Calculated properties

We ran hybrid DFT (HSE06) on rubidium silver thallium iodide (Rb₂AgTlI₄) (No. 10) and found that its volume is 45.2 Å³/atom.
Experiment gives ScAlO3 (Pnma) a volume of 9.30 Å³/atom (283 K, diffraction). When scandium orthoaluminate (ScAlO₃) (No. 148) is calculated with DFT (PBEsol), the volume is 10.0 Å³/atom.
When rubidium potassium oxide (RbKO₆) (No. 12) is calculated with MACE-MPA-0 (machine-learned potential) (remark: doubtful: it relaxed to a cell whose proportions differ from the given one's by over 8%; without LO-TO splitting), the highest zone-center phonon is 1259 cm-1.
When the Ti-Au compound Ti₂Au₃ (No. 12) is calculated with EAM (force field) (remark: without LO-TO splitting), the highest zone-center phonon is 224 cm-1.
We ran PET-OMat-S (machine-learned potential) on iron tetranitride (FeN₄) (No. 2) (-2% (001) biaxial strain) and found that its energy relative to the unstrained cell is 12.30 meV/atom and its mean in-plane stress, positive in tension is -13.88 GPa.
We ran DFT (PBEsol) on InAl₂NAs₂ (No. 8) (at 4 GPa) and found that its density of states within about 0.2 eV of the Fermi level is 0.100 states/eV per atom.
We ran DFT (r2SCAN) on Ga₆AsSb₅ (No. 156) and found that its formation energy is -0.25 eV/atom.
We ran DFT (r2SCAN) on calcium magnesium antimonide (CaMg₂Sb₂) (No. 164) (+1% strain applied along the [112̄0] axis) and found that its mean transverse strain is -0.246 %.
When FrRbCuAgTe₂ (No. 12) is calculated with DFT (r2SCAN), the electron effective mass is 0.11 m_e.
We ran DFT (r2SCAN) on titanium hafnium germanide (TiHfGe) (No. 129) (remark: doubtful: the average over energy may be far from the value at the Fermi level itself, and can even change the other way) and found that its density of states within about 0.2 eV of the Fermi level is 0.781 states/eV per atom.
We ran DFT (r2SCAN) on PbCd2Te3 (Imm2) (remark: doubtful) and found that its hole mass (harmonic mean over directions) is 0.510 m_e.
We ran DFT (LDA) on potassium sulfhydrate (KHS) (No. 11) (-1.2% (001) biaxial strain) (remark: doubtful: it relaxed to a cell whose proportions differ from the given one's by over 8%) and found that its energy relative to the unstrained cell is 1.032 meV/atom and its mean in-plane stress, positive in tension is -0.690 GPa.
We ran DFT (PBEsol) on GaAl₄N₂As₃ (No. 119) and found that its lowest optical phonon at the zone centre (negative if imaginary) is 61.51 cm⁻¹.
We ran HISS+SOC on lead hafnium titanium oxide (Pb₂HfTiO₆) (No. 44) (at 8 GPa) and found that its volume is 13.1 Å³/atom.
We ran MACE-MPA-0 (machine-learned potential) on Hf2NbPt (Fm-3m) and found that its shear modulus (Hill average) is 78.11 GPa, its Young's modulus (Hill average) is 207.8 GPa, its elastic constant C11 is 297.1 GPa, its elastic constant C12 is 157.0 GPa, its elastic constant C44 is 83.97 GPa and its Poisson's ratio (Hill average) is 0.330.
We ran optB86b-vdW on the Nb-Mo-Pt compound NbMoPt₄ (No. 47) and found that its theoretical band gap is 0.00 eV.